Simulation summary

1. Pd₂SeTe, 2D form: AM05 (remark: doubtful) work function Φ 4.9 eV
2. 3R-AgNiO₂ (R-3m, #166): DFT (PBE) net magnetization 0.2 μB/atom
3. diamond cubic Si (Fd-3m, #227): GFN1-xTB (tight binding) Voigt–Reuss–Hill shear modulus 46.98 GPa, Young's modulus (Voigt–Reuss–Hill average) 118.8 GPa, C11 129.3 GPa, C12 61.36 GPa, C44 58.40 GPa, νH 0.264; vs experiment: shear modulus 64.1 GPa, Young's modulus 160 GPa (300 K, nominal value), C11 165.6 GPa (298 K), C12 63.9 GPa (diamond, single crystal, pure), C44 79.62 GPa (cubic, single crystal, 298 K), Poisson's ratio 0.27 (298 K)
4. cubic Li₂O₃ (Pn-3m, #224), same cell size and shape as Ag₂O₃: DFT-LDA (remark: doubtful) density of electronic states g(E) within roughly 0.2 eV on either side of the Fermi level 0.764 states/eV per atom